First-principles data

With LDA, we obtain for ordered TaTe1.25Se0.75 (space group Cm) (remark: doubtful: it includes the strain energy of another functional's geometry) a formation energy of -0.4 eV per atom.
With HSE06, we obtain for Rh2LaP2 (space group I4/mmm) a calculated band gap of 0.0 eV.
Calculations on cubic Laves phase Cr2Nb (+2.4% uniaxial strain along [110], other dimensions held) with WC yield a density of states within about 0.2 eV of the Fermi level of 1.185 states/eV per atom.
With HISS, we obtain for LaMn2Si2 (space group I4/mmm) a density of states within about 0.2 eV of the Fermi level of 0.219 states/eV per atom, a spin polarisation near the Fermi level of -29.90 % and a largest spin moment on one atom of 4.336 μB. When it is measured, the ordered moment is 2.4 μB (for Mn, 2 K, neutron diffraction).